We ran PBEsol+SOC on Sc2MnTeO8 in Cmmm, No. 65 (spins alternating (001) planes) and found that its net magnetization is 0.00 μB per atom.

When LiTmS2 in R-3m, No. 166 is calculated with DFT-r2SCAN, the net magnetization is 0.50 μB per atom.

When MnHgF2 in C2/m, No. 12 (+2% biaxial strain in the (001) plane) is calculated with DFT-PBEsol, the net magnetization is 0.00 μB per atom.

We ran AM05 on TiHg in P4/nmm, No. 129 and found that its net magnetization is 0.12 μB per atom.

We ran DFT-r2SCAN on MnGe4S5 in I4, No. 79 (remark: not the ground state) and found that its net magnetization is 0.50 μB per atom.

We ran DFT-HSE06 on Fe3Ni2 in P4/mmm (+1.6% uniaxial strain along [100], other dimensions held) (remark: doubtful: the cells may be in different spin or electronic states, so their differences needn't come from the stated change) and found that its net magnetization is 2.11 μB per atom. Experimentally, unstrained Fe0.6Ni0.4 (alloy, Fm-3m) has a saturation moment per atom of 1.673 μB (5 K, SQUID magnetometry).

We ran DFT-PBEsol on HFeOSe in Pm, No. 6 (-3% biaxial strain in the (010) plane, other dimensions held) and found that its net magnetization is 0.01 μB per atom.

We ran DFT (LDA) on Fe3Pt in P2/m, No. 10 and found that its net magnetization is 2.05 μB per atom. In the lab, Fe3Pt (Cu3Au type, Pm-3m) shows a saturation moment per atom of 2.24 μB (0 K, ordered state).